First-principles data

1. orthorhombic TaRh2 (#62): DFT (r2SCAN) mean atomic volume 15.1 Å³ per atom
2. Ti2AuAl (P4/mmm): DFT (r2SCAN) mean atomic volume 16.3 Å³ per atom
3. tetragonal ZrRhPtIn (#119): DFT (r2SCAN) mean atomic volume 17.3 Å³ per atom
4. monoclinic La3Rh4Al2 (#12): DFT (r2SCAN) mean atomic volume 21.2 Å³ per atom
5. Na3Ce3PuS8 (R-3m): r²SCAN+rVV10 mean atomic volume 25.4 Å³ per atom
6. monoclinic Cs2LiNiF6 (#12): r²SCAN+U mean atomic volume 16.6 Å³ per atom
7. monoclinic C3H9N9O2 (#4): r²SCAN+rVV10 mean atomic volume 8.6 Å³ per atom; vs observed: volume 8.99 Å³/atom (200 K, diffraction)
8. triclinic C8H21O4PS (#2): r²SCAN+rVV10 mean atomic volume 8.3 Å³ per atom
9. La2Pd3Si5 (Ibam): DFT (r2SCAN) mean atomic volume 18.1 Å³ per atom
10. tetragonal MgNiIrSn (#119): DFT (r2SCAN) mean atomic volume 15.2 Å³ per atom
11. monoclinic TlAg2RhF8 (#10): DFT (r2SCAN) mean atomic volume 15.4 Å³ per atom
12. monoclinic NaLi2Bi3S6 (#12): DFT (r2SCAN) mean atomic volume 22.4 Å³ per atom
13. tetragonal Y2Ru3IrGe4 (#115): DFT (r2SCAN) mean atomic volume 17.6 Å³ per atom
14. orthorhombic SrCaGa (#62): DFT (r2SCAN) mean atomic volume 33.1 Å³ per atom
15. monoclinic Na2FeInO4 (#10): r²SCAN+U mean atomic volume 11.5 Å³ per atom
16. triclinic CuSeO4 (copper(II) selenate) (#2): DFT (r2SCAN) mean atomic volume 13.8 Å³ per atom
17. trigonal Nb3Mn8Si (#156): DFT (r2SCAN) mean atomic volume 13.8 Å³ per atom
18. cubic KHg2UCl6 (#225): r²SCAN+U mean atomic volume 36.4 Å³ per atom
19. orthorhombic Ca6Ag5Al (#71): DFT (r2SCAN) mean atomic volume 25.2 Å³ per atom
20. tetragonal SrPtBr4 (#119): r²SCAN+rVV10 mean atomic volume 32.3 Å³ per atom
21. rhombohedral NaBa3SbS6 (#167): r²SCAN+rVV10 mean atomic volume 26.7 Å³ per atom
22. triclinic KHg2PdF8 (#2): DFT (r2SCAN) mean atomic volume 15.5 Å³ per atom
23. monoclinic NaCuScCl6 (#5): DFT (r2SCAN) mean atomic volume 24.0 Å³ per atom
24. trigonal KBaScCl6 (#163): r²SCAN+rVV10 mean atomic volume 30.9 Å³ per atom